Computed values

| formula | symmetry | system | theory | remark | result | experiment |
|---|---|---|---|---|---|---|
| TiTaCoAl5 | P4/mmm | - | LDA | without LO-TO splitting | ω<sub>max</sub>(Γ) 387 cm^-1 | - |
| trigonal SmPrO<sub>3</sub> | P3m1, No. 156 | - | SevenNet-l3i5 (machine-learned potential) | - | V/N 15.6 Å3/atom | - |
| monoclinic ordered GeS<sub>0.25</sub>Se<sub>0.5</sub>Te<sub>0.25</sub> | Cm, No. 8 | - | PBEsol | - | V/N 22.4 Å3/atom | - |
| Na5Cd2As3 | I4/mmm | - | r2SCAN | - | heat of formation -0.47 eV atom⁻¹ | - |
| triclinic Ti<sub>5</sub>HfN<sub>6</sub> | P-1, No. 2 | (100)-plane biaxial strain: -1.2% | GFN1-xTB (tight binding) | - | energy difference ΔE with respect to the unstrained lattice 2.879 meV atom⁻¹; mean in-plane stress σ<sub>∥</sub> (positive = tensile) -5.319 GPa | - |
| tetragonal CdSnO<sub>2</sub> | P4mm, No. 99 | at a pressure of 3 GPa | LDA | - | calculated E<sub>g</sub> 0.28 eV | - |
| orthorhombic ordered In<sub>0.5</sub>Al<sub>0.5</sub>As<sub>0.5</sub>Sb<sub>0.5</sub> | Pmm2, No. 25 | - | LDA | - | lowest optical phonon frequency at Γ (imaginary shown as negative) 57.67 cm^-1 | - |
| EuCdZnP2 | P3m1 | -1.5% biaxial strain in the (11-20) plane | PW91 | - | maximum site-projected spin moment 6.722 Bohr magnetons | - |
| orthorhombic ordered W<sub>0.75</sub>Mo<sub>0.25</sub>Si<sub>2</sub> | Cmmm, No. 65 | (100)-plane biaxial strain: +1% | r2SCAN | - | energy difference ΔE with respect to the unstrained lattice 4.772 meV atom⁻¹; mean in-plane stress σ<sub>∥</sub> (positive = tensile) 5.663 GPa | - |
| KLaTi2O6 | Amm2 | +2% uniaxial strain along [100] | PBEsol | - | V/N 11.9 Å3/atom | - |
| HfNbC2 | P4/mmm | - | AM05 | - | elastic constant C<sub>13</sub> 108.2 GPa; elastic constant C<sub>33</sub> 673.4 GPa; elastic constant C<sub>44</sub> 185.3 GPa; ν<sub>VRH</sub> 0.202; isotropic aggregate V<sub>P</sub> 7.360 km/s; S-wave velocity of the polycrystalline material 4.499 km/s | - |
| orthorhombic sodium ferrate(V) | Pmn2<sub>1</sub>, No. 31 | +1.6% equibiaxial strain in (001), other strain components zero | LDA | - | maximum site-projected spin moment 1.922 Bohr magnetons; energy difference ΔE with respect to the unstrained lattice 2.355 meV atom⁻¹; mean in-plane stress σ<sub>∥</sub> (positive = tensile) 2.044 GPa | - |
| titanium nitride | - | (001)-plane biaxial strain: +2.25% | PBE | - | D(E) averaged from about 0.2 eV below to about 0.2 eV above E<sub>F</sub> 0.449 states/eV per atom; Fermi velocity averaged over the Fermi surface 6.699 10⁵ m/s; energy difference ΔE with respect to the unstrained lattice 17.47 meV atom⁻¹; mean in-plane stress σ<sub>∥</sub> (positive = tensile) 12.65 GPa | - |
| monoclinic CuNi<sub>2</sub>Co | C2/m, No. 12 | (001)-plane biaxial strain: +2% | r2SCAN | - | calculated E<sub>g</sub> 0.00 eV | - |
| tetragonal Ni<sub>3</sub>Co<sub>3</sub>Mg<sub>2</sub>C<sub>2</sub> | P-4m2, No. 115 | - | r2SCAN | - | ρ<sub>calc</sub> 6.658 g/cm3; nearest-neighbor distance averaged over all atoms 2.030 Å; lattice parameter a 3.751 Å; unit-cell edge length c 7.541 Å | - |
| monoclinic NiP2 | C2/c | -0.8% biaxial strain in the (100) plane | LDA | - | calculated direct band gap 0.261 eV | unstrained NiP2 (C2/c): band gap = 0.73 eV (optical absorption edge at room temperature) |
| ScAlN2 | I41/amd | - | optB86b-vdW | - | calculated direct band gap 1.079 eV | - |
| Co3Au3Al2 | Fmmm | - | PBE | - | D(E) averaged from about 0.2 eV below to about 0.2 eV above E<sub>F</sub> 0.840 states/eV per atom; near-E<sub>F</sub> spin polarization -68.04 %; maximum site-projected spin moment 1.215 Bohr magnetons | - |
| hexagonal Co<sub>3</sub>Hf<sub>3</sub>Ge<sub>2</sub>Si | P-6, No. 174 | - | LDA | doubtful | maximum site-projected spin moment 0.001 Bohr magnetons | - |
| monoclinic Zn<sub>2</sub>MgO<sub>3</sub> | Cm, No. 8 | (010)-plane biaxial strain: +1% | PBE | - | calculated direct band gap 1.343 eV | Zn2MgO3 (alloy, P63mc): band gap = 3.99 eV (film, optical transmission) |
| monoclinic ordered SnGe<sub>0.5</sub>Si<sub>1.5</sub>As<sub>4</sub> | Pm, No. 6 | - | PBEsol | - | V/N 24.5 Å3/atom | - |
| spinel magnesium thioaluminate | - | - | HSE06 | - | calculated direct band gap 3.546 eV | MgAl2S4 (Pnma): band gap = 4.33 eV (single crystal, 13 K, optical absorption) |
| monoclinic ordered Ga<sub>0.2</sub>Al<sub>0.8</sub>As | Cm, No. 8 | -3% axial strain in the [001] direction | r2SCAN | - | lattice parameter a 13.28 Å; b-axis length 4.040 Å; unit-cell edge length c 9.533 Å; ρ<sub>calc</sub> 4.087 g/cm3; nearest-neighbor distance averaged over all atoms 2.420 Å; minimum first-shell distance around As 2.418 Å | - |
| Zr<sub>2</sub>CSn MAX phase | - | uniaxial strain ∥ [11-20]: +1.6%, transverse dimensions constant | rev-vdW-DF2 | - | D(E) averaged from about 0.2 eV below to about 0.2 eV above E<sub>F</sub> 0.395 states/eV per atom | - |